[r²SCAN] ScFe4P2 [P42/mnm], (001) surface, 5.3 Å film (remark: doubtful): surface energy = 1.9 J/m2
[MACE-MPA-0 (machine-learned potential)] tetragonal EuCrO4 [I4_1/amd, No. 141]: volume = 15 Å³/atom; vs expt.: volume 13.76 Å³/atom (diffraction)
[GGA-PBEsol] monoclinic LiBaGaP2(001) surface [C2/m, No. 12], 8.3 Å slab: ionization energy = 3.2 eV
[GGA-PBEsol] RhAu3Cu4 [C2/m] (remark: doubtful: it relaxed to a cell whose proportions differ from the given one's by over 8%): formation energy = 0.0 eV/atom
[PET-OMat-S (machine-learned potential)] hexagonal Co5Ge3(10-11) surface [P6_3/mcm, No. 193], 7.4 Å slab: surface energy = 1.5 J/m2
[TM] tetragonal Hf2TiInN [P4/mmm, No. 123]: calculated gap between filled and empty levels = 0.000 eV
[GGA-PBEsol] monoclinic CuGaOS [P2_1/c, No. 14]: formation energy = -1.0 eV/atom
[HSE] tetragonal YbCu2Si2(100) surface [I4/mmm, No. 139], 7.8 Å slab: work function = 4.2 eV
[GGA-PBEsol] Ga5Ge [Cmmm], (100) surface, 11.7 Å film: surface energy = 0.5 J/m2
[HSE] trigonal Cd2Zn4S3Se3 [P3m1, No. 156], neutral zinc-on-selenium antisite defect (site 1 of 3), 48-atom cell, chemical potentials of the pure elements (remark: doubtful: it includes the strain energy of another functional's geometry): formation energy = 5.0 eV
[SevenNet-l3i5 (machine-learned potential)] hexagonal CaAlAsO [P6_3mc, No. 186]: formation energy = -1.8 eV/atom
[HSE] triclinic W2RuSe4(100) surface [P-1, No. 2], 13.1 Å slab: ionization energy = 5.3 eV
[HISS] tetragonal Au2GaSb(110) surface [I-42d, No. 122], 11.2 Å slab (remark: doubtful: the cells may differ in a second way, such as a distortion that only some of them made, so their differences needn't come from the stated change): work function = 4.8 eV
[LDA] D019 Ti3Sn [P63/mmc], Mg substituting for Sn, 1 in 6: density of states within about 0.4 eV of the Fermi level = 1.156 states/eV per atom
[MACE-MPA-0 (machine-learned potential)] tetragonal La2YPt2 [P4/mbm, No. 127], neutral vacancy on the platinum sublattice, 30-atom cell, chemical potentials of the pure elements: formation energy = 2.8 eV
[OFR2] Na5Li3 [Im-3m]: density of states within about 0.4 eV of the Fermi level = 0.475 states/eV per atom
[TASK] orthorhombic HfSnS3Se(110) surface [Imm2, No. 44], 10.4 Å slab: electron affinity = 4.8 eV
[PET-MAD-S 1.6 (machine-learned potential)] orthorhombic Cu2Pd4AuSn [Amm2, No. 38]: shear modulus (Hill average) = 35.50 GPa, Young's modulus (Hill average) = 98.07 GPa, highest zone-centre vibration of the computed cell = 203.1 cm⁻¹, energy of mixing from Cu6AuSn and Pd6AuSn in the P-6m2 structure = -79.10 meV/atom, Poisson's ratio (Hill average) = 0.382, longitudinal speed of sound in a polycrystal = 3.946 km/s
[r²SCAN] Nb2W, (001) thin film, film thickness ~10 Å: density of states within about 0.2 eV of the Fermi level = 1.145 states/eV per atom
[HSE] cristobalite-type GeO2(101) surface [P4_12_12, No. 92], 8.2 Å slab: electron affinity = 4.5 eV
[r2SCAN+D3(BJ)-ATM] rhombohedral SrMgPd4Sn2(11-20) surface [R-3m, No. 166], 9.0 Å slab: work function = 4.0 eV
[HSE] monoclinic Co5Pt2(001) surface [C2/m, No. 12], 11.4 Å slab: density of states within about 0.2 eV of the Fermi level = 0.282 states/eV per atom, spin polarisation near the Fermi level = -27.41 %, largest spin moment on one atom = 2.361 μB
[GGA-PBEsol] orthorhombic Pd7BiAs2 [Fmmm, No. 69], silver substitutional on palladium (4-fold site), substituted fraction x = 1/21: substitution energy = 1.0 eV
[MN12-SX] monoclinic ordered Mg0.5Zn0.5Te [Pm, No. 6]: calculated band gap = 2.5 eV
[SevenNet-l3i5 (machine-learned potential)] A15 Ta3Sn, aluminum substitutional on tin, substituted fraction x = 1/16: substitution energy = -0.5 eV
[PBEsol+SOC] monoclinic BaUTe4(100) surface [C2/m, No. 12], 6.1 Å slab: density of states within about 0.2 eV of the Fermi level = 1.075 states/eV per atom, largest spin moment on one atom = 1.956 μB, largest orbital moment on one atom, in size = 3.013 μB
[HSE] In3Sn3Se8 [R-3m]: density of states within about 0.4 eV of the Fermi level = 0.332 states/eV per atom
[GGA-PBEsol] rhombohedral KRhTe2 [R3m, No. 160], tin substitutional on rhodium, substituted fraction x = 1/7 (remark: doubtful: the moment doesn't fit the electron count, so bands are partly filled on this k-mesh): calculated widest gap near the Fermi level = 0.516 eV, calculated gap between filled and empty levels = 0.000 eV
[HSE12] rhombohedral HfS2 [R-3m, No. 166], nanosheet, 1L: electron affinity = 4.8 eV
[LDA] ScOCl, nanosheet: electron affinity = 4.4 eV
[HSE] monoclinic ordered In0.5Ga0.5P0.75As0.25 [Pm, No. 6], germanium substitutional on indium (site 1 of 4), substituted fraction x = 1/8: calculated widest gap near the Fermi level = 0.446 eV, calculated gap between filled and empty levels = 0.000 eV
[PET-OMat-S (machine-learned potential)] TaRuRhGe [I-4m2]: volume = 15 Å³/atom